First-principles data

According to LDA, rhombohedral Be1 Mg3 S2 Se2 in R3m, No. 160 has a lowest optical phonon at the zone centre (negative if imaginary) of 32.57 cm⁻¹, a mean electronic relative permittivity of 4.843, a long-wavelength refractive index (mean over directions) of 2.201 and a birefringence (extraordinary less ordinary index) of -0.019. At the PET-MAD-S 1.6 (machine-learned potential) level, Li2O in Fm-3m (+1% uniaxial strain along [001]) shows a mean lattice thermal conductivity at 300 K of 25.67 W/(m K), a lattice thermal conductivity across the c axis at 300 K of 25.05 W/(m K), a lattice thermal conductivity along the c axis at 300 K of 26.90 W/(m K) and a mean lattice thermal conductivity at 300 K with a single isotope of each element of 26.89 W/(m K). According to optB88-vdW, tetragonal Pb4 Sn1 Te5 in I4/mmm, No. 139 has a mean electron mass of 0.13 electron masses. At the PBEsol level, trigonal Ba1 O9 Sn2 Sr2 Zr1 in P3m1, No. 156 shows a theoretical smallest direct gap of 3.267 eV. At the r²SCAN level, tetragonal Si2 Ta3 in P4/mbm, No. 127 shows a volume of 16 Å³ per atom. According to HSE06, tetragonal C1 Ge2 Pb2 Ta1 in I4̄m2, No. 119 has a volume of 23 Å³ per atom. At the PBEsol level, Mg2STe in P3m1 (at 1 GPa) shows a lowest optical phonon at the zone centre (negative if imaginary) of 58.05 cm⁻¹, a mean lattice thermal conductivity at 300 K of 7.709 W/(m K), a lattice thermal conductivity across the c axis at 300 K of 8.282 W/(m K), a lattice thermal conductivity along the c axis at 300 K of 6.563 W/(m K) and a mean lattice thermal conductivity at 300 K with a single isotope of each element of 7.925 W/(m K). At the rev-vdW-DF2 level, rhombohedral Ga1 Hg1 S1 Se1 in R3m, No. 160 shows a density of states within about 0.2 eV of the Fermi level of 0.566 states/eV per atom. According to PBEsol, ZnB2O4 in C2/c has an energy of formation of -2.2 eV per atom. According to PBEsol, rhombohedral C1 Ge1 Si8 in R3m, No. 160 has a bulk modulus of 96 GPa. At the HSE03 level, tetragonal Cu1 In1 Sn2 in P4/mmm, No. 123 (remark: doubtful) shows a mean Fermi velocity of 11.03 10⁵ m/s. According to HSE06, orthorhombic Au3 La2 Si1 in Pmm2, No. 25 has an energy of formation of -0.8 eV per atom. At the optB86b-vdW level, rhombohedral Bi2 Se2 Sn1 Te2 in R3m, No. 160 (+0.8% biaxial strain parallel to (0001)) shows an energy relative to the unstrained cell of 0.773 meV/atom and a mean in-plane stress, positive in tension of 0.520 GPa. At the r²SCAN level, cubic Li1 Pt1 Sc1 Si1 in F4̄3m, No. 216 shows an energy of formation of -1.0 eV per atom. At the HSE06 level, monoclinic Al1 O4 W1 in C2/m, No. 12 (+2% biaxial strain parallel to (001)) shows a lowest optical phonon at the zone centre (negative if imaginary) of 151.2 cm⁻¹. At the PET-OMat-S (machine-learned potential) level, tetragonal ordered Mg₀.₅Zn₀.₅S in I4̄2d, No. 122 (+3% [110] uniaxial strain, lateral dimensions fixed) (remark: without LO-TO splitting) shows a top optical phonon of 321 cm⁻¹. At the PBEsol level, rhombohedral Ba1 Ga1 Pd2 in R3̄m, No. 166 (remark: doubtful) shows a Drude plasma energy (along c) of 2.544 eV. According to HSE06, FrNiH in Cmcm (on the lattice of FrPdH) (remark: without LO-TO splitting) has a top optical phonon of 1733 cm⁻¹. According to PBEsol, trigonal B4 P3 Sb1 in P3m1, No. 156 (+1% [11̄00] uniaxial strain, lateral dimensions fixed) (remark: without LO-TO splitting) has a top optical phonon of 785 cm⁻¹. According to DD-PBE0, rhombohedral In1 O3 Sb1 in R3m, No. 160 (under an applied pressure of 4.5 GPa) has a theoretical band gap of 5.3 eV. Experiment gives Cd0.5Zn0.5S0.5Se0.5 (wurtzite, P63mc) a band gap of 2.45 eV (film, 300 K, optical transmission). At the PBE0 level, orthorhombic Cd1 S1 Se1 Zn1 in Pmm2, No. 25 (+1.2% biaxial strain parallel to (001)) shows a theoretical smallest direct gap of 2.672 eV. According to BEEF-vdW, ZrRhAu2 in P4/mmm has a volume of 18 Å³ per atom. At the r²SCAN level, cubic Ba2 Fe1 O6 Zr1 in Fm3̄m, No. 225 shows an energy of formation of -2.9 eV per atom. According to r²SCAN, monoclinic Hf1 O4 Sn1 in C2/c, No. 15 has a volume of 11 Å³ per atom. At the LDA level, orthorhombic Ge1 Pb4 Te5 in Immm, No. 71 (lattice parameters set to Pb₄SnTe₅ values) shows a theoretical band gap of 0.6 eV. At the PET-MAD-S 1.6 (machine-learned potential) level, trigonal N4 Nb2 Ta1 Ti1 in P3m1, No. 156 shows a volume of 11 Å³ per atom. According to PBEsol, tetragonal Al1 Y2 Zn1 in P4/mmm, No. 123 has a lowest optical phonon at the zone centre (negative if imaginary) of 117.2 cm⁻¹, a resistivity from phonons at 300 K (in the basal plane) of 38.28 μΩ cm, a resistivity from phonons at 300 K (along c) of 41.34 μΩ cm and an electrons' mean free path at 300 K of 5.654 nm. According to r²SCAN, orthorhombic C2 Ge3 Si4 Zr1 in Imm2, No. 44 has a density of 4.373 g/cm³, a mean distance to the nearest neighbour of 2.061 Å, a lattice constant a of 3.253 Å, a lattice constant b of 19.10 Å, a lattice constant c of 5.445 Å and a mean distance from the Zr site to its 2 nearest neighbours of 2.291 Å. At the PET-MAD-S 1.6 (machine-learned potential) level, monoclinic B4 N3 P1 in Cm, No. 8 shows a volume of 7 Å³ per atom. At the HISS level, cubic Ir1 Mg1 Ni1 Zr1 in F4̄3m, No. 216 shows a density of states within about 0.2 eV of the Fermi level of 0.507 states/eV per atom, a mean Fermi velocity of 5.828 10⁵ m/s, an elastic constant C11 of 155.1 GPa, an elastic constant C12 of 169.9 GPa and an elastic constant C44 of 81.15 GPa. At the LDA level, cubic Al1 Co1 Cu1 Ta1 in F4̄3m, No. 216 shows a volume of 13 Å³ per atom. At the MS0 level, rhombohedral ordered InAs₀.₆Sb₀.₄ in R3m, No. 160 (remark: doubtful: it includes the strain energy of another functional's geometry) shows an energy of formation of -0.2 eV per atom.